Computed values

We ran GGA-PBEsol on Ta2W3C2N3 [P3m1] (ε_biax = +0.5% in the (0001) plane) and found that its average volume per atom is 10.5 Å³ per atom.

When AlGaAsP [Pmm2] (ε_biax = -1.2% in the (010) plane) is calculated with PET-OMAD-S (machine-learned potential), the average volume per atom is 21.1 Å³ per atom.

In experiments on GaP (F-43m), the volume is 20.24 Å³/atom (diffraction). When gallium(III) phosphide (GaP) [R-3m] is calculated with DFT-LDA, the average volume per atom is 19.8 Å³ per atom.

We ran MACE-MPA-0 (machine-learned potential) on Y2TiAlO6 [P4/mmm] and found that its average volume per atom is 11.1 Å³ per atom.

We ran MACE-MPA-0 (machine-learned potential) on In2ScBN4 [Cm] and found that its average volume per atom is 12.8 Å³ per atom.

In the lab, In (I4/mmm) at ambient pressure shows a volume of 26.14 Å³/atom (diffraction). When indium (In) [Pmmn] (at 1 GPa) is calculated with vdW-DF2, the average volume per atom is 32.4 Å³ per atom.

We ran PET-OMAD-S (machine-learned potential) on Li2Ag3In3 [Cm] (ε_biax = -1.5% in the (001) plane) and found that its average volume per atom is 17.7 Å³ per atom.

In experiments on GeSe (Pnma), the volume is 22.57 Å³/atom (diffraction). We ran PET-MAD-S 1.6 (machine-learned potential) on rock-salt GeSe [Fm-3m] and found that its average volume per atom is 22.4 Å³ per atom.

We ran GGA-PBEsol on In2BSb3 [P-3m1] and found that its average volume per atom is 23.3 Å³ per atom.

When Si3GeSn2 [Cm] (-0.75% uniaxial strain along [001]) is calculated with MACE-MPA-0 (machine-learned potential), the average volume per atom is 25.3 Å³ per atom.

We ran GGA-PBEsol on Al3GaO6 [Cm] (-4.5% biaxial strain in the (010) plane) and found that its average volume per atom is 9.2 Å³ per atom.

When WMoSeTe3 [P3m1] (ε_biax = +0.5% in the (0001) plane) is calculated with rev-vdW-DF2, the average volume per atom is 24.3 Å³ per atom.